Calculated properties

GaNi₃CoGe₃ [Pmn2₁, #31] by r²SCAN (remark: the magnetic order is undecided) -> net magnetization 0.04 Bohr magnetons per atom
AlSi₁₂C₁₂NH [P-3m1, #164] by r²SCAN+rVV10 -> formation energy with respect to competing phases 25 meV atom⁻¹
YPaO4 [C2/m] by HSEsol -> calculated band gap 4.53 eV
Pd₂Zr₂Hf [P4/nmm, #129] by GGA-PBEsol -> K0 140 GPa
ZrGaCl(001) surface [P4/nmm, #129] by r²SCAN -> workfunction 3.03 eV
AlInPtPd₃(103) surface [Pmn2₁, #31] by r²SCAN+rVV10 -> surface energy 1.68 J/m^2
Ba₅Ge₃O(101) surface [P4/ncc, #130] by r²SCAN+rVV10 -> surface energy 0.58 J/m^2
Al₂Pd₃Ba [P6/mmm, #191] by r²SCAN -> volume 19.3 Å3/atom
AuP₅O₁₃ [P2₁, #4], interstitial hydrogen by the study of a defect (r²SCAN+rVV10, against HSE06's band edges) -> E_f(defect) at EF = (EV + EC)/2 for the most favorable chemical potentials 1.38 eV
Fe₉Mn₃Si₄ [Amm2, #38] by r²SCAN -> density ρ 6.89 g/cc, formation energy with respect to competing phases 92 meV atom⁻¹, atomization energy per atom 4.56 eV per atom, DOS at EF 0.63 per eV per atom
GaKO₂ [I-42d, #122] by r²SCAN -> density ρ 3.89 g/cc, formation energy with respect to competing phases -127 meV atom⁻¹, atomization energy per atom 4.39 eV per atom; vs measured: GaKO2 (Pbca): density 3.78 g/cm³
Ir₂CsSi₂ [I4/mmm, #139] by a learned potential, on slabs that it relaxed and DFT didn't -> weighted surface energy ⟨γ⟩ from the Wulff construction (slabs optimised with an ML potential, not with DFT) 0.90 J/m^2, percentage area of the dominant form in the equilibrium habit, from slabs optimised with a machine-learned interatomic potential and not DFT 52 %, flatness of the Wulff polyhedron based on surface slabs relaxed only with a machine-learned force field 2.78, equilibrium crystal shape (ECS) elongation from MLFF-relaxed slabs without DFT relaxation 1, sphericity of the equilibrium crystal shape from slabs relaxed with a machine-learning potential rather than DFT 0.80
Cu4Ga3AlTe8 [P-4] by HSE -> calculated direct band gap 1.25 eV, calculated fundamental gap including spin–orbit effects 0.89 eV; vs measured: CuAl0.25Ga0.75Te2 (alloy, I-42d): band gap 1.34 eV (nanostructure)
BaZn₂As₂O₈ [P2₁/c, #14] by r²SCAN -> G 19 GPa, Young's modulus E 51 GPa
AlNi₅Mn₂ [P4/mmm, #123] by r²SCAN -> net magnetization 1.29 Bohr magnetons per atom
Pt₈Na [P-3m1, #164] by r²SCAN -> volume 15.3 Å3/atom